Calculated properties

formula & symmetry & system & method & remark & result & experiment \\
\hline
ordered Sc2As0.5Sb0.5Bi & P2/m & - & DFT-r2SCAN & - & lattice parameter a 7.149 Å; b 4.114 Å; c 7.191 Å; calculated density 6.606 g/cm³; mean nearest-neighbor separation 2.866 Å; cell angle beta (conventional cell) 109.2 degrees & - \\
KAlSbH & R3m & - & DFT-r2SCAN & - & lattice parameter a 4.359 Å; c 19.06 Å; calculated density 3.000 g/cm³; mean nearest-neighbor separation 2.191 Å; nearest-neighbor distance averaged over Al atoms 1.656 Å & - \\
Sr2MoO5 & C2 & at a pressure of 6 GPa & DFT-HSE06 & - & lattice parameter a 10.43 Å; b 4.481 Å; c 6.459 Å; calculated density 4.585 g/cm³; mean nearest-neighbor separation 1.963 Å; ⟨d_NN⟩ (Sr site, 6-fold coordination) 2.457 Å & - \\
V2MoO8 & Cmm2 & +2% uniaxial strain along [100] & DFT-r2SCAN & - & lattice parameter a 3.714 Å; b 19.02 Å; c 4.102 Å; calculated density 3.733 g/cm³; mean nearest-neighbor separation 1.727 Å; minimum first-shell distance around Mo 1.695 Å & V2MoO8 (Cmm2): a = 3.62, b = 19.4, c = 4.13 Å (diffraction, on the paper's own axes) \\
Ti2VSi2Ge & Cmmm & - & DFT-r2SCAN & - & lattice parameter a 3.548 Å; b 4.313 Å; c 11.21 Å; calculated density 5.334 g/cm³; mean nearest-neighbor separation 2.548 Å & - \\
Zr4AgIn & P2/m & - & DFT-r2SCAN & - & lattice parameter a 4.334 Å; b 4.352 Å; c 7.257 Å; calculated density 7.468 g/cm³; mean nearest-neighbor separation 3.070 Å; mean bond length at the Ag site for 12-fold coordination 3.137 Å & - \\
ScAl2N3 & I-4m2 & - & DFT-r2SCAN & - & lattice parameter a 3.202 Å; c 13.70 Å; calculated density 3.333 g/cm³; mean nearest-neighbor separation 1.942 Å; minimum first-shell distance around Sc 2.075 Å; maximum first-shell bond length around scandium 2.075 Å & - \\
rhombohedral S & R-3 & - & HSE06+D3 & - & lattice parameter a 10.92 Å; c 4.539 Å; calculated density 2.045 g/cm³; mean nearest-neighbor separation 2.044 Å; minimum first-shell distance around S 2.044 Å; maximum first-shell bond length around sulfur 2.044 Å & a = 10.818, c = 4.28 Å (rhombohedral S6, hexagonal axes), density 2.14 g/cm³ (epsilon rhombohedral (S6 rings)) \\
InAl2S3 & C2/m & - & r2SCAN+D3(BJ) & - & lattice parameter a 16.90 Å; b 3.623 Å; c 9.480 Å; calculated density 3.109 g/cm³; mean nearest-neighbor separation 2.329 Å; cell angle beta (conventional cell) 102.8 degrees & - \\
In4Te3 & R-3m & - & DFT-r2SCAN & - & lattice parameter a 4.359 Å; c 39.18 Å; calculated density 6.508 g/cm³; mean nearest-neighbor separation 3.078 Å & - \\
Ga3PSb2 & I-4m2 & - & DFT-r2SCAN & - & lattice parameter a 4.179 Å; c 17.70 Å; calculated density 5.195 g/cm³; mean nearest-neighbor separation 2.532 Å; minimum first-shell distance around P 2.449 Å; maximum first-shell bond length around phosphorus 2.449 Å & - \\
Sc2ZnAl & P4/mmm & +3% biaxial strain in the (110) plane & DFT-r2SCAN & - & lattice parameter a 3.363 Å; c 6.992 Å; calculated density 3.830 g/cm³; mean nearest-neighbor separation 2.894 Å; minimum first-shell distance around Zn 2.876 Å; maximum first-shell bond length around zinc 2.958 Å & - \\
L12 TiCo3 & - & -3.6% (111) biaxial strain & DFT-r2SCAN & doubtful & lattice parameter a 3.526 Å; calculated density 8.527 g/cm³; mean nearest-neighbor separation 2.444 Å; minimum first-shell distance around Ti 2.444 Å; maximum first-shell bond length around titanium 2.542 Å; relative change in the (111) interplanar spacing 2.093 % & unstrained TiCo3 (cubic, Pm-3m): a = 3.613 Å \\
L12 FePd3 & Pm-3m & at 2.5 GPa & DFT-r2SCAN & - & lattice parameter a 3.844 Å; calculated density 10.97 g/cm³; mean nearest-neighbor separation 2.718 Å; minimum first-shell distance around Pd 2.718 Å; maximum first-shell bond length around palladium 2.718 Å; relative volume change -1.298 % & FePd3 (ordered AuCu3 type, Pm-3m) at ambient pressure: a = 3.854 Å (296 K, X-ray powder diffraction) \\
HfZr3CN3 & P3m1 & - & DFT-r2SCAN & - & lattice parameter a 3.199 Å; c 11.02 Å; calculated density 8.606 g/cm³; mean nearest-neighbor separation 2.281 Å & - \\
Cu2Sb-type manganese aluminum germanide & P4/nmm & at a pressure of 10 GPa & DFT-r2SCAN & - & lattice parameter a 3.756 Å; c 5.858 Å; calculated density 6.212 g/cm³; mean nearest-neighbor separation 2.463 Å; minimum first-shell distance around Al 2.443 Å; maximum first-shell bond length around aluminum 2.658 Å & MnAlGe (tetragonal, P4/nmm) at ambient pressure: a = 3.91, c = 5.943 Å (X-ray diffraction), density 5.65 g/cm³ \\
In4NPAs2 & P3m1 & - & DFT-r2SCAN & - & lattice parameter a 4.088 Å; c 13.47 Å; calculated density 5.574 g/cm³; mean nearest-neighbor separation 2.438 Å; minimum first-shell distance around In 2.165 Å; maximum first-shell bond length around indium 2.646 Å & - \\
WPd2Ag & P4/mmm & +1.5% (001) biaxial strain & DFT-r2SCAN & - & lattice parameter a 2.839 Å; c 7.819 Å; calculated density 13.29 g/cm³; mean nearest-neighbor separation 2.757 Å; minimum first-shell distance around Ag 2.839 Å; maximum first-shell bond length around silver 2.876 Å & - \\
Ag2AlAsS4 & P1 & +1.6% biaxial strain in the (001) plane & DFT-PBEsol & - & lattice parameter a 5.105 Å; b 6.060 Å; c 6.394 Å; calculated density 4.368 g/cm³; mean nearest-neighbor separation 2.326 Å; minimum first-shell distance around S 2.200 Å & - \\
ZrTiNi2Ge4 & P4mm & at 20 GPa & DFT-r2SCAN & - & lattice parameter a 3.612 Å; c 8.345 Å; calculated density 8.342 g/cm³; mean nearest-neighbor separation 2.462 Å; minimum first-shell distance around Ti 2.616 Å; maximum first-shell bond length around titanium 2.719 Å & - \\
TaWSe3S & Pm & +1.5% biaxial strain in the (001) plane & r2SCAN+D3(BJ) & - & lattice parameter a 5.890 Å; b 3.398 Å; c 6.581 Å; calculated density 8.354 g/cm³; mean nearest-neighbor separation 2.499 Å; minimum first-shell distance around Ta 2.445 Å & - \\
SiC & P-6m2 & -1% uniaxial strain along [11-20] & r2SCAN+rVV10 & - & lattice parameter a 3.078 Å; c 6.830 Å; calculated density 2.392 g/cm³; mean nearest-neighbor separation 1.770 Å; minimum first-shell distance around C 1.769 Å; maximum first-shell bond length around carbon 1.776 Å & unstrained SiC (α (hexagonal), P63mc): density 3.21 g/cm³ \\
Ba6Sr2MgCa3 & Imm2 & uniaxially strained by +1.5% along [100] & DFT-r2SCAN & - & lattice parameter a 6.739 Å; b 20.17 Å; c 9.361 Å; calculated density 2.985 g/cm³; mean nearest-neighbor separation 3.962 Å; minimum first-shell distance around Mg 3.804 Å & - \\
RuRh2Pt & I-4m2 & - & DFT-r2SCAN & - & lattice parameter a 3.816 Å; c 7.703 Å; calculated density 14.86 g/cm³; mean nearest-neighbor separation 2.698 Å; minimum first-shell distance around Rh 2.698 Å; maximum first-shell bond length around rhodium 2.711 Å & - \\